First-principles data

magnesium zinc selenide (MgZn3Se4) [R3m] | AM05 (remark: without LO-TO splitting) | highest zone-center phonon frequency 321 cm⁻¹
wolframite-type indium vanadate [P2/c], -1.5% biaxial strain parallel to (100) | r2SCAN meta-GGA (remark: without LO-TO splitting) | highest zone-center phonon frequency 836 cm⁻¹ [experiment: unstrained InVO4 (Cmcm): highest zone-centre phonon = 918 cm⁻¹ (Raman)]
intermetallic SrPtCu4 [P-6m2] | DFT (PBEsol) (remark: without LO-TO splitting) | highest zone-center phonon frequency 244 cm⁻¹
intermetallic CoNiZn2 [P4/mmm] | PET-OMat-S (machine-learned potential) (remark: without LO-TO splitting) | highest zone-center phonon frequency 259 cm⁻¹
α-ZnP2 [P43212] | DFT (PBEsol) (remark: without LO-TO splitting) | highest zone-center phonon frequency 475 cm⁻¹
selenium (Se) [C2/m], at p = 2 GPa | PET-OMat-S+D3(BJ) (machine-learned potential) (remark: without LO-TO splitting) | highest zone-center phonon frequency 351 cm⁻¹ [experiment: Se (chain-structured selenium, P3121) at ambient pressure: highest zone-centre phonon = 236 cm⁻¹ (powder, Raman spectroscopy)]
potassium calcium magnesium phosphide (K2CaMgP2) [P-4m2] | DFT (PBEsol) (remark: without LO-TO splitting) | highest zone-center phonon frequency 304 cm⁻¹
In3Al2N3Sb2 [R3m] | DFT (PBEsol) (remark: without LO-TO splitting) | highest zone-center phonon frequency 764 cm⁻¹
bismuth tin oxide (Bi12SnO20) [I23], -3.6% strain applied along the [111] axis | r2SCAN meta-GGA (remark: without LO-TO splitting) | highest zone-center phonon frequency 648 cm⁻¹
intermetallic TiMnMo [Imma] | PET-OMat-S (machine-learned potential) (remark: without LO-TO splitting) | highest zone-center phonon frequency 363 cm⁻¹
B19′ TiNi, -1% strain applied along the [100] axis | r2SCAN meta-GGA (remark: without LO-TO splitting) | highest zone-center phonon frequency 256 cm⁻¹
Sr4AlGa3O10 [Fmm2], on the lattice of Ca4AlGa3O10 | DFT (PBEsol) (remark: without LO-TO splitting) | highest zone-center phonon frequency 833 cm⁻¹
AuSi [Pnma] | r2SCAN meta-GGA (remark: without LO-TO splitting) | highest zone-center phonon frequency 328 cm⁻¹
cadmium magnesium oxide (CdMgO2) [P4/mmm] | SevenNet-l3i5 (machine-learned potential) (remark: without LO-TO splitting) | highest zone-center phonon frequency 470 cm⁻¹
β-gallia [C2/m], -1% strain applied along the [010] axis | DFT (PBEsol) (remark: without LO-TO splitting) | highest zone-center phonon frequency 737 cm⁻¹ [experiment: Ga2O3 (C2/m): highest zone-centre phonon = 767 cm⁻¹ (at room temperature, by Raman scattering, on a single crystal)]
Ca3ZnN2O [P4/mmm] | DFT (PBEsol) (remark: without LO-TO splitting) | highest zone-center phonon frequency 691 cm⁻¹
intermetallic MgNb2Ir3 [P4/mmm] | DFT (PBEsol) (remark: without LO-TO splitting) | highest zone-center phonon frequency 316 cm⁻¹
potassium lithium copper phosphide (KLi2Cu3P2) [R-3m] | PET-OMAD-S (machine-learned potential) (remark: without LO-TO splitting) | highest zone-center phonon frequency 404 cm⁻¹
intermetallic Au2Al [Cmmm] | DFT (PBEsol) (remark: without LO-TO splitting) | highest zone-center phonon frequency 264 cm⁻¹
Sn5Ge4Si [Imm2], applied [001]–[100] shear of +1.5% | DFT (PBEsol) (remark: without LO-TO splitting) | highest zone-center phonon frequency 329 cm⁻¹
Na6OS2 [P-3m1] | r2SCAN meta-GGA (remark: without LO-TO splitting) | highest zone-center phonon frequency 414 cm⁻¹
zinc aluminum tin oxide (ZnAl2SnO6) [R3] | rigid-ion Morse (force field) (remark: without LO-TO splitting) | highest zone-center phonon frequency 837 cm⁻¹
Cd8S3SeTe4 [P3m1] | r2SCAN meta-GGA (remark: without LO-TO splitting) | highest zone-center phonon frequency 283 cm⁻¹
intermetallic MnTlAl2 [I4/mmm] | HSE06 hybrid DFT (remark: not the ground state; without LO-TO splitting) | highest zone-center phonon frequency 214 cm⁻¹
Si3C2 [Cm], +1.6% biaxial strain parallel to (001) | MEAM (force field) (remark: doubtful: it relaxed to a cell whose proportions differ from the given one's by over 8%; without LO-TO splitting) | highest zone-center phonon frequency 1284 cm⁻¹
Zn5CdS4Se2 [P3m1], applied [11-20]–[1-100] shear of +1.12% | r2SCAN meta-GGA (remark: without LO-TO splitting) | highest zone-center phonon frequency 335 cm⁻¹
nickel cobalt oxide (NiCoO2) [R-3m], +2.4% biaxial strain parallel to (0001) | DFT (PBEsol) (remark: without LO-TO splitting) | highest zone-center phonon frequency 724 cm⁻¹
intermetallic Ti3Cu2 [I4/mmm] | r2SCAN meta-GGA (remark: without LO-TO splitting) | highest zone-center phonon frequency 294 cm⁻¹
sodium thioarsenate (Na3AsS4) [Pmn21] | DFT (PBEsol) (remark: without LO-TO splitting) | highest zone-center phonon frequency 415 cm⁻¹
SrClBr [R-3m], -0.5% biaxial strain parallel to (11-20) | DFT (PBEsol) (remark: without LO-TO splitting) | highest zone-center phonon frequency 175 cm⁻¹
manganese cobalt phosphide (MnCo5P) [P4/mmm] | PET-OMat-S (machine-learned potential) (remark: without LO-TO splitting) | highest zone-center phonon frequency 413 cm⁻¹
magnesium mercury zinc telluride (MgHg2ZnTe4) [P3m1], applied [11-20]–[0001] shear of +2.25% | PET-OMat-S (machine-learned potential) (remark: without LO-TO splitting) | highest zone-center phonon frequency 248 cm⁻¹